DFT results

Ti5Mn4Cu in P4/mmm, (101) face, slab thickness = 11.6 Å
functional: PBEsol
magnetic moment: 0.32 μB/atom

ordered Mo0.5W0.5PO4F in P-1
functional: HSE06
magnetic moment: 0.11 μB/atom

ZrNbMn2 in Fm-3m, (110) face, slab thickness = 4.4 Å
functional: r2SCAN
magnetic moment: 0.98 μB/atom

WCr2 in I4/mmm, (001) face, slab thickness = 13.2 Å
functional: r2SCAN
remark: doubtful
magnetic moment: 0.51 μB/atom

Mn2Fe in C2/m, (110) surface, 11.7 Å film
functional: SOGGA
remark: doubtful
magnetic moment: 0.12 μB/atom

Fe3NiN in Pm-3m
functional: r2SCAN
magnetic moment: 1.77 μB/atom
experiment: saturation moment per atom 1.43 μB (powder)

U2O2Cl5 in Cmmm
functional: HSE06+SOC
magnetic moment: 0.28 μB/atom

PtNi2Cu3 in P3m1, (11-20) surface, 3.9 Å film
functional: HISS
magnetic moment: 0.39 μB/atom

MnFe8 in I4/mmm
functional: WC
magnetic moment: 1.92 μB/atom

MnFe3Ni in Fmm2
functional: r2SCAN
magnetic moment: 2.31 μB/atom

Pb2RuBiO6 in P21/c, (001) surface, 16.6 Å film
functional: LDA
remark: not the ground state
magnetic moment: 0.22 μB/atom

FeZn2 in Cmcm
functional: r2SCAN
magnetic moment: 0.85 μB/atom